## lanthanum niobate (P21, #4), neutral lanthanum vacancy, 24-site supercell
LDA results
remark: doubtful
calculated widest DOS gap near the Fermi level E_F: 2.366 eV
expt.: undoped LaNbO4 (monoclinic fergusonite, C2/c): band gap = 4.35 eV (powder, UV-vis diffuse reflectance)

## Sc2IrPd3Si4 (C222, #21), palladium-site nickel (4-fold site), site fraction 1/9
HSE06 results
average DOS within approximately ±0.4 eV of the Fermi level: 0.326 states/eV per atom

## ScVAsPO8 (Cm)
revPBE0 results
calculated energy band gap: 4.2 eV

## La10ZnAgPb6 (P-31m)
r2SCAN+SOC results
remark: doubtful: the cell and its end members may not have kept one structure
energy of mixing ΔE_mix (reference states: La5ZnPb3 and La5AgPb3, both in space group P63/mcm): 2.169 meV/atom

## CaCo2SiP(100) (I4mm, #107), d_slab = 7.6 Å
r2SCAN results
mean nearest-neighbour (NN) spacing: 2.286 Å
slab thickness between the outermost nuclei: 6.286 Å
shortest nearest-neighbor distance: 2.080 Å

## BiAsSe3 (R3m), sheet, 3 layers
vdW-DF-C09 results
E_vac − E_CBM: 5.0 eV

## CoAgCu (C2/m, #12), neutral cobalt vacancy, 36-site supercell
HSE06 results
average DOS within approximately ±0.4 eV of the Fermi level: 0.245 states/eV per atom
DOS spin polarization near E_F: -20.47 %
net μ_spin per cell: 22.58 Bohr magnetons
largest local spin magnetic moment μ_spin: 2.210 Bohr magnetons

## CdHgZn3Se5 (Imm2)
PBEsol results
a: 4.098 Å
length of lattice vector b: 4.099 Å
cell length c: 29.36 Å
crystallographic density D_x: 6.088 g cm⁻³
mean nearest-neighbour (NN) spacing: 2.487 Å
shortest nearest-neighbor distance: 2.449 Å

## CaNi2P2O8 (R-3), neutral Ca vacancy, 52-atom cell
WC results
remark: doubtful: the moment doesn't fit the electron count, so bands are partly filled on this k-mesh
net μ_spin per cell: 1.791 Bohr magnetons
largest local spin magnetic moment μ_spin: 1.646 Bohr magnetons

## Mg4Zr5(100) (I4/mmm, #139), d_slab = 9.4 Å
r2SCAN results
E_vac − E_F: 3.4 eV

## C15 Laves phase TaV2, tantalum-site bismuth, x_Bi = 12.5%
PBEsol results
average DOS within approximately ±0.4 eV of the Fermi level: 1.089 states/eV per atom

## Mn2Ga3 (P4/m, #83)
HISS results
total magnetic moment per atom: 1.5 μB/atom

## Fe4Pt2Pd3(100) (C2/m, #12), d_slab = 8.0 Å
r2SCAN results
specific surface energy: 2.1 J/m²

## BaAu3Ge (C2/m, #12), gold-site silver (4-fold site), site fraction 1/18
HSE06 results
substitutional energy: 0.2 eV

## In2Al2AsSb3 (P1, #1)
HSE06 results
E_f: -0.3 eV per atom

## Mg4Pt2GaGe, (11-20) film, about 11 Å thick, orientation given in the ordered crystal's axes, with silver in place of the outermost magnesium
WC results
calculated energy band gap: 0.0 eV

## indium vanadate-V, vanadium-site gallium, site fraction 1/4
r2SCAN-L results
remark: doubtful: it includes the strain energy of another functional's geometry
substitutional energy: 6.1 eV

## GeSi4 (I41/a, #88), neutral silicon vacancy, 40-site supercell
HSE06 results
calculated E_LUMO − E_HOMO: 0.000 eV

## Ca4RhPd3 (P4/mmm, #123), neutral rhodium vacancy, 32-site supercell
rev-vdW-DF2 results
average DOS within approximately ±0.4 eV of the Fermi level: 0.393 states/eV per atom

## Nb3Mo2Ru, (010) film, approximately 14 Å thick, {110} in cubic notation, with silver replacing the outermost ruthenium
r2SCAN results
E_vac − E_F: 4.5 eV

## SiSn (Fmmm, #69), neutral tin antisite on the silicon site, supercell of 48 atoms, under silicon-rich conditions
mBEEF results
remark: doubtful: it includes the strain energy of another functional's geometry
formation energy E_f: -0.7 eV

## Mo2W2ReS9Te (Cm, #8)
r2SCAN results
average DOS within approximately ±0.4 eV of the Fermi level: 0.296 states/eV per atom
DOS spin polarization near E_F: 18.00 %
largest local spin magnetic moment μ_spin: 0.533 Bohr magnetons

## Sc2In2GaN5(010) (Immm, #71), d_slab = 6.8 Å
BEEF-vdW results
remark: doubtful: it includes the strain energy of another functional's geometry
specific surface energy: 0.8 J/m²

## V2Rh3 (Immm), (110) surface, 8.6 Å film
r2SCAN results
E_vac − E_F: 4.8 eV

## NiPt3S4 (Fmmm, #69)
PBEsol results
E_f: -0.4 eV per atom

## Sc4Rh2PdZn (R-3m), neutral Rh-on-Pd antisite, 32-atom cell, from the pure elements
r2SCAN results
formation energy E_f: -0.4 eV

## Hf3Si2 (P4/mbm, #127), silicon-site germanium, site fraction 1/12
r2SCAN results
substitutional energy: 0.2 eV

## Hf3SSe5 (Cm, #8)
vdW-DF-cx results
calculated energy band gap: 0.6 eV

## WSnS2Se2 (Cm, #8), sheet, 1 monolayer
LDA results
average DOS within approximately ±0.2 eV of the Fermi level: 0.301 states/eV per atom

## SnZrS3 (Pnma)
PET-OMAD-S (machine-learned potential) results
E_f: -1.2 eV per atom

## SrH4O2Cl2 (C2/c, #15), chlorine-site selenium, site fraction 1/8
RS-DDH results
calculated E_LUMO − E_HOMO: 3.505 eV
net μ_spin per cell: 1 Bohr magnetons
largest local spin magnetic moment μ_spin: 0.460 Bohr magnetons

## YAgSi(100) (Pnma, #62), d_slab = 14.1 Å
v2-sregTM results
E_vac − E_F: 2.4 eV